DFT results

Y3Rh4P4 [Immm] by r²SCAN => mean ε2 over 800–2500 nm (interband only, no Drude term) 24
LiAc4Ti3O12 [P-1] by r2SCAN+U shifted to the HSE06 gap => refractive index at 589 nm for light polarized at 39° to b 1.96, refractive index at 589 nm at 6° to the c axis 2.52, 589 nm refractive index along an indicatrix axis inclined at 40° to a 2.85
Li4TeO5 [P-1] by r²SCAN => effective mass of electrons at an angle of 24° to [111̄] 0.61 m_0, effective mass of electrons at an angle of 5° to [111] 0.73 m_0, effective mass of electrons at an angle of 16° to [11̄0] 0.86 m_0
tetragonal YPd₈Cu₄ [I4/mmm, #139] by r²SCAN => wavelength at the reflectance minimum 400 nm, reflectance at the dip minimum 54 %
K2BaHgCl6 [R3] by r2SCAN+rVV10 => computed minimum direct band gap with spin-orbit coupling 3.68 eV
trigonal Ti₃Pd₄Sn₂ [P3̄m1, #164] by r²SCAN => cell volume per atom 16.6 Å³ per atom
hexagonal EuHgSn [P6₃mc, #186] by r²SCAN => magnetic moment per atom 2.34 μB/atom
tetragonal Ca₂Ni₃PtSn₄ [P4̄m2, #115] by r²SCAN => Ni 3d orbital occupancy per atom 9.0, nickel 3d band centre (filled states only, Fermi level at zero) -1.74 eV, Pt 5d orbital occupancy per atom 9.1, platinum 5d band centre (filled states only, Fermi level at zero) -3.58 eV, Sn 5s orbital occupancy per atom 1.5, tin 5s band centre (filled states only, Fermi level at zero) -7.77 eV
triclinic SrV(BO₃)₂ [P1̄, #2] by r2SCAN+U => C11 284 GPa, C12 72.5 GPa, C13 86.7 GPa, C22 283 GPa, C23 81.4 GPa, C33 118 GPa
hexagonal Hf₃Ti₃GaSb₂ [P6̄2m, #189] by r²SCAN => D(E_F) 0.27 per eV per atom
cubic HfTiNiRh [F4̄3m, #216] by r²SCAN => ε_2^inter(3 eV) 16, ε_2^inter(5 eV) 13
tetragonal CaMnFeSi₂ [I4̄m2, #119] by r²SCAN => magnitude of e²qQ/h at the Mn site 8.73 MHz, highest ν_NQR(Mn) 2.60 MHz, main component V_zz of the EFG tensor at Fe -1.69 ×10²¹ V/m², (V_xx − V_yy)/V_zz at the Fe site 0.99, main component V_zz of the EFG tensor at Si 1.74 ×10²¹ V/m², (V_xx − V_yy)/V_zz at the Si site 0.58
rhombohedral Zn₆Ga₈Sn [R3̄, #148] by r²SCAN => cell volume per atom 17.6 Å³ per atom
orthorhombic CsCeMnO₃ [Cmcm, #63] by r2SCAN+U => largest local spin moment inside an integration sphere 3.85 μ_B, energy of the lowest competing magnetic order relative to the lowest altermagnetic order -16 meV per magnetic atom
monoclinic Pd₈ZnSi₂ [C2/m, #12] by r²SCAN => mean ε2 over 800–2500 nm (interband only, no Drude term) 33
high-temperature monoclinic BiPO₄ by r²SCAN => computed volume deformation potential of the minimum direct band gap 1.55 eV, inverse volume compressibility 55.4 GPa [lab value: BiPO4 (P21/c): bulk modulus = 117 GPa (high-pressure powder X-ray diffraction)]
orthorhombic MgPd₂As [Cmcm, #63] by r²SCAN => real part of the dielectric function at 633 nm -3.1, imaginary part of the dielectric function at 633 nm 13
orthorhombic Rb₃ZnBr₅ [Pnma, #62] by r2SCAN+rVV10 => cell volume per atom 34.2 Å³ per atom
orthorhombic RaMn₃(PO₄)₃ [Imma, #74] by r2SCAN+U => magnetic moment per atom 0.74 μB/atom
tetragonal CsMnAs [P4/nmm, #129] by r2SCAN+rVV10 => main component V_zz of the EFG tensor at Cs 0.135 ×10²¹ V/m², (V_xx − V_yy)/V_zz at the Cs site 0.00, magnitude of e²qQ/h at the Cs site 0.011 MHz, highest ν_NQR(Cs) 0.002 MHz, main component V_zz of the EFG tensor at Mn 2.53 ×10²¹ V/m², (V_xx − V_yy)/V_zz at the Mn site 0.00
Li2RhF6 [P42/mnm] by r²SCAN => mean Rh spin magnetic moment including the spin polarization it induces 1 μ_B
monoclinic InAs₂Se₆ [C2/c, #15] by r2SCAN+rVV10 => main component V_zz of the EFG tensor at In 5.58 ×10²¹ V/m², (V_xx − V_yy)/V_zz at the In site 0.47, magnitude of e²qQ/h at the In site 104 MHz, highest ν_NQR(In) 17.0 MHz, main component V_zz of the EFG tensor at As -14.6 ×10²¹ V/m², (V_xx − V_yy)/V_zz at the As site 0.93
tetragonal LiCaUF₈ [I4̄, #82] by r2SCAN+U => C11 73.4 GPa, C12 31.1 GPa, C13 32.2 GPa, C33 93.9 GPa, C44 17.5 GPa, C66 6.3 GPa
monoclinic SrCu₂Bi₂ [P2₁/m, #11] by r2SCAN+rVV10 => Cu 3d orbital occupancy per atom 9.8, copper 3d band centre (filled states only, Fermi level at zero) -3.03 eV, Bi 6s orbital occupancy per atom 1.8, bismuth 6s band centre (filled states only, Fermi level at zero) -11.18 eV, Bi 6p orbital occupancy per atom 4.0, bismuth 6p band centre (filled states only, Fermi level at zero) -3.01 eV